Computed values

CuMnO$_2$ (#2), +4.5% biaxial strain in the (001) plane, other dimensions held by DFT-PBEsol -> largest spin moment on one atom 3.569 μB, energy relative to the unstrained cell 29.54 meV/atom, mean in-plane stress, positive in tension 8.978 GPa; vs measured: unstrained CuMnO2 (triclinic, magnetically ordered, P-1): ordered moment = 3.05 μB (powder, for Mn, earlier neutron diffraction)
Cu2MnNiF7 (Imma) by PBE+U -> largest spin moment on one atom 4.510 μB
LiMnGaF$_6$ (#150) by PBE+U -> largest spin moment on one atom 4.690 μB
V$_2$O$_3$F (#12) by PBE+U -> largest spin moment on one atom 1.910 μB
Pb$_2$TiTaO$_6$ (#123), +1.6% uniaxial strain along [110], other dimensions held by DFT (LDA) (remark: doubtful) -> largest spin moment on one atom 0.000 μB
O3-type NaCrO$_2$, -1% uniaxial strain along [1-100] by DFT (LDA) (remark: not the ground state) -> largest spin moment on one atom 2.997 μB, energy relative to the unstrained cell 0.879 meV/atom, uniaxial stress, positive in tension -2.899 GPa
MnI2, sheet, on the lattice of CrI2 by DFT-HSE06 -> largest spin moment on one atom 4.541 μB
CrPSe$_4$, two-dimensional structure, on the lattice of CrPS4 by DFT-PBE -> largest spin moment on one atom 2.664 μB